Calculated properties

- cubic Na₃Bi: r²SCAN+rVV10 volume 27.1 Å³ per atom
- Tl2PbCr2O8 (R-3m): r²SCAN+rVV10 net magnetic moment 0.00 μB per atom
- NbCrGe (P-62m): r²SCAN density 7.75 g/cm³, cohesive energy 4.90 eV/atom, states at Fermi level 0.76 per eV per atom
- NiMn2NbO6 (P1): r²SCAN volume 10.8 Å³ per atom
- TiFe₂P₂ (I4/mmm): r²SCAN formation energy -0.62 eV per atom
- Ni₄BeH₃ (I4mm): r²SCAN density 7.43 g/cm³, cohesive energy 3.77 eV/atom, states at Fermi level 0.35 per eV per atom
- Fe₂TiO₅ (Cc): r²SCAN+U volume 10.5 Å³ per atom [observed: Fe2TiO5 (C2/c): volume 10.43 Å³/atom (diffraction)]
- SrNi3O6 (R-3c): r²SCAN+U density 4.79 g/cm³, energy above competing phases 20 meV/atom
- Cs₂AgNiF₆ (Cmmm): r²SCAN+U volume 16.3 Å³ per atom
- CsTl₄F₅ (I-4): GGA-PBE net magnetic moment 0.00 μB per atom
- PbSn₃ (P-6m2): r²SCAN formation energy 0.18 eV per atom
- Pb(PF₆)₂ (P-4m2): HSE calculated band gap 8.10 eV
- yellow TlI: HSE calculated band gap 2.74 eV [observed: band gap 2.8 eV]
- Cr₂NbWO₈ (Cmmm): HSE calculated band gap 0.00 eV
- NaEuGaF₆ (P3): r²SCAN+rVV10 formation energy -3.38 eV per atom
- V3Re5B4 (P1), no spin: r²SCAN formation energy -0.52 eV per atom